Computed values

Q: What does r²SCAN give for Ta2W3Mn [R-3m] (on the lattice of Ta2V3Mn)?
A: The calculated band-gap energy is 0.00 eV.

Task: estimate the r²SCAN+SOC result for AlPd3 [I4/mcm].
Answer: mean density of states in a window of roughly ±0.4 eV centred on E_F 0.518 states/eV per atom

Task: estimate the AM05 result for SrGeSb2O8 [C2/m] (remark: doubtful).
Answer: m_h* (harmonic average over directions) 2.261 m₀

Task: estimate the r²SCAN result for MgBe2S3 [Cc].
Answer: ΔE_f -1.32 eV/atom

Task: estimate the N12 result for ordered In0.5Ga0.5AlO3 [R3m] (remark: doubtful).
Answer: m_h* (harmonic average over directions) 1.882 m₀

Task: estimate the r²SCAN result for VGaO2 [R-3m].
Answer: mean NN distance 2.003 angstrom

Task: estimate the MS2 result for BeCu2F8Mg [P-1] (remark: doubtful: it includes the strain energy of another functional's geometry).
Answer: excess enthalpy over a mechanical mixture of P21/c MgCuF4 and P21/c BeCuF4 8.641 meV per atom

Task: estimate the HSE result for ZrRh2Cu [P4/mmm].
Answer: single-crystal elastic constant C13 160.2 GPa, single-crystal elastic constant C33 289.2 GPa, single-crystal elastic constant C44 102.4 GPa, ν_H 0.305, longitudinal sound speed in the polycrystalline material 5.569 km/s and speed of sound (shear waves, polycrystal) 2.950 km/s

Task: estimate the GGA-PBEsol result for RuB (ruthenium monoboride) [P63/mmc].
Answer: longitudinal sound speed in the polycrystalline material 8.186 km/s, speed of sound (shear waves, polycrystal) 4.860 km/s and elastic-constant Debye temperature T_D 743.9 K

Task: estimate the HISS result for γ'-molybdenum monocarbide (pressure: 8 GPa).
Answer: mean density of states in a window of roughly ±0.2 eV centred on E_F 0.247 states/eV per atom

Task: estimate the HSE03 result for AgIn [P63/mmc].
Answer: calculated band-gap energy 0.00 eV

Q: What does r²SCAN give for Nb2Ni [I4/mcm] (+2.4% biaxial strain in the (100) plane, other dimensions held)?
A: The mean density of states in a window of roughly ±0.2 eV centred on E_F is 1.125 states/eV per atom, the elastic strain energy is 23.83 meV per atom and the mean in-plane normal stress in the tension-positive convention is 9.671 GPa.

Q: What does TASK give for NiRu2Y3 [P4/mmm] (+2% biaxial (110) strain at constant perpendicular cell length)?
A: The mean density of states in a window of roughly ±0.2 eV centred on E_F is 0.414 states/eV per atom.

Task: estimate the PBEsol+DMFT result for Sc3Mn2Zn [P4/mmm].
Answer: highest long-lived on-site d-electron moment in the paramagnetic (PM) phase 2.123 Bohr magnetons and maximum equal-time d-shell moment 2.705 Bohr magnetons

Q: What does LAK give for CoNiPt2 [P2/m] (+1.2% biaxial strain parallel to (001))?
A: The mean density of states in a window of roughly ±0.2 eV centred on E_F is 0.402 states/eV per atom, the average band velocity magnitude at E_F is 6.066 10⁵ m/s, the spin polarisation in the vicinity of the Fermi level is -24.41 % and the largest on-site spin moment is 2.159 Bohr magnetons.

Task: estimate the r²SCAN result for LaNi3ZnAl [P2/m].
Answer: average distance from the La site to its 18 nearest neighbors 3.178 angstrom

Q: What does r²SCANh give for BiF4Fr2H2Na [I4/mmm]?
A: The calculated band-gap energy is 3.33 eV.

Q: What does HSEsol give for ordered MoSSe0.5Te0.5 [Cm] (+2% biaxial (100) strain at constant perpendicular cell length)?
A: The calculated direct gap E_g,dir is 1.556 eV.

Q: What does r²SCAN+D3(BJ) give for Br2CdI2Pb [C2/m]?
A: The ΔE_f is -1.09 eV/atom.

Task: estimate the LDA result for MoNb3W2 [Amm2].
Answer: mean density of states in a window of roughly ±0.2 eV centred on E_F 0.591 states/eV per atom

Task: estimate the HISS result for CuPd2Zr [I4/mmm].
Answer: calculated band-gap energy 0.00 eV

Q: What does HSE give for ordered In0.5Ga0.5 [Cmcm]?
A: The calculated band-gap energy is 0.00 eV.

Q: What does r²SCAN give for ordered Hg0.5Mg0.5S0.25Te0.5Se0.25 [Amm2]?
A: The ΔE_f is -0.73 eV/atom.

Task: estimate the rVV10 result for PtSnTe8Zr2 [P3m1].
Answer: mean density of states in a window of roughly ±0.4 eV centred on E_F 0.420 states/eV per atom, G_Hill 15.09 GPa, Hill Young's modulus E_H 39.66 GPa, single-crystal elastic constant C11 75.18 GPa, single-crystal elastic constant C12 27.97 GPa and single-crystal elastic constant C13 20.38 GPa

Task: estimate the GAM result for CsNO2 (caesium nitrite) [Imm2] (remark: doubtful).
Answer: m_h* (harmonic average over directions) 2.878 m₀

Task: estimate the MACE-MPA-0 (machine-learned potential) result for eta-AuSn4 [Ccce] (-0.8% biaxial strain parallel to (001)).
Answer: elastic strain energy 0.723 meV per atom and mean in-plane normal stress in the tension-positive convention -0.564 GPa

Task: estimate the HSE result for CaN2Zr [R-3m] (pressure: 12 GPa).
Answer: calculated band-gap energy 1.29 eV

Task: estimate the mTASK result for Al3As2P [I-4m2] (+1.6% biaxial (110) strain at constant perpendicular cell length).
Answer: calculated band-gap energy 2.65 eV

Q: What does GGA-PBEsol give for Lu3MgO [Pm-3m]?
A: The ΔE_f is -1.17 eV/atom.

Q: What does PET-OMat-S (machine-learned potential) give for PbZrO3 (lead(II) zirconate) [R-3]?
A: The average volume per atom is 18.2 Å^3/atom.
Measurements on PbZrO3 (Pbam) find a volume of 14.25 Å³/atom (300 K, diffraction).

Q: What does HSE give for Na2Cd2SSe2 [C2/m]?
A: The calculated direct gap E_g,dir is 2.163 eV.

Q: What does r²SCAN give for MoNb4 [I4/m] (+1% biaxial (001) strain at constant perpendicular cell length)?
A: The mean NN distance is 2.801 angstrom, the shortest center-to-vertex distance in the Nb coordination polyhedron is 2.801 angstrom and the maximum first-shell Nb–neighbour separation r_max is 3.385 angstrom.